Computed values

compound  space group  system  functional  remark  calculated Eg^dir [eV]  experiment
Cd12Ge17B8O58  P-4, no. 81  -  HSEsol  -  4.11  -
Mn7SiO12  I4_1/acd, no. 142  -  HSE06+D3  D3 may have made this false  1.88  -
orthorhombic ZnSb  Pbca  on the r2SCAN structure  r2SCAN0  -  1.68  -
AgTaO3  R3c  on the r2SCAN structure  G0W0 from r2SCAN  -  3.77  -
tetragonal PbTiO3  P4mm  -  r2SCAN+rVV10  -  2.60  -
fluorite CeO2  -  based on the r2SCAN crystal structure  r2SCAN0  -  4.70  smallest direct gap = 3.37 eV (fluorite, powder, diffuse reflectance)
LiBa4Ga5Se12  P-42_1c, no. 114  r2SCAN+rVV10 optimized structure  B3LYP  -  3.23  -
alpha-As  -  -  PBE0  it relaxed far from the starting structure  2.90  As (black arsenic, Cmce): band gap = 0.3 eV (direct, bulk)
β-NaFeO2-type ZnGeN2  -  based on the r2SCAN crystal structure  evGW0  -  3.67  band gap = 3.2 eV
Zn2MoO4(TeO3)  P2_1, no. 4  based on the r2SCAN crystal structure  HSE06  -  4.80  -
ScAlO3 perovskite  -  -  r2SCANh  -  6.39  -
LBO (LiB3O5)  Pna2_1, no. 33  based on the r2SCAN crystal structure  an optimally tuned hybrid  -  10.44  band gap = 7.75 eV (298 K, direct)
InSb2Se4Br  C2/m, no. 12  -  LAK  -  1.43  band gap = 1.35 eV (UV-vis diffuse reflectance)
Sn2P2S6  Pc  -  PBE0  it relaxed far from the starting structure  3.66  -
Tl2TeBr6  P4/mnc  on the r2SCAN+rVV10 structure  G0W0 from r2SCAN, plus r2SCAN's shift by spin-orbit coupling  -  3.26  optical gap = 2.06 eV (optical)
Tl3AsSe3  R3m, no. 160  r2SCAN+rVV10 optimized structure  HSE06 with spin-orbit coupling  -  0.92  band gap = 1.3 eV
RbAuI3  C2/m  on the r2SCAN+rVV10 structure  G0W0 from HSE06  -  1.29  -
Tl2SnS3  C2/m, no. 12  r2SCAN+rVV10 optimized structure  PBE0  -  2.12  band gap = 1.44 eV (monoclinic)
SmScO3  Pnma  on the r2SCAN structure  G0W0 from PBE  4f levels left out  6.83  SmScO3 (Pnma): band gap = 5.55 eV (film, ellipsometry)
Na3Sn2ClF6  R-3c, no. 167  -  AM05  -  3.57  -
CoSb3  Im-3, no. 204  -  r2SCANh  -  0.84  band gap = 0.04 eV (skutterudite, p-type, low-temperature quantum oscillations, Shubnikov-de Haas)
akimotoite (MgSiO3)  R-3  -  PBE  -  5.93  MgSiO3 (enstatite, Pbca): band gap = 8.8 eV (300 K, normal-incidence specular reflectance)
LaCuOTe  P4/nmm  -  r2SCAN, corrected for spin-orbit coupling  -  1.32  band gap = 2.31 eV (298 K, bulk sample)
columbite-type CaNb2O6  -  -  PBE+D3  -  3.88  -
α-Na2B4O7  -  -  BEEF-vdW  -  4.54  -
zinc-blende ZnSe  F-43m  -  vdW-DF3-opt2  -  1.08  band gap = 2.6 eV (300 K)
rock-salt PbTe  Fm-3m, no. 225  r2SCAN+rVV10 optimized structure  G0W0 from r2SCAN  -  1.24  smallest direct gap = 0.32 eV (rocksalt, 300 K)
ZrGeTe4  Cmc2_1, no. 36  -  B3LYP  it relaxed far from the starting structure  1.76  -
TlBiS2  R-3m, no. 166  r2SCAN+rVV10 optimized structure  GLLB-SC  -  1.14  band gap = 0.4 eV
Li2In2SiSe6  Cc, no. 9  -  B3LYP  -  2.74  optical gap = 2.54 eV (at an unstated temperature)
NiPS3  C2/m, no. 12  -  PBE+U  -  2.11  band gap = 1.6 eV
KNb3O8  Cmcm, no. 63  -  HSE06  -  4.36  -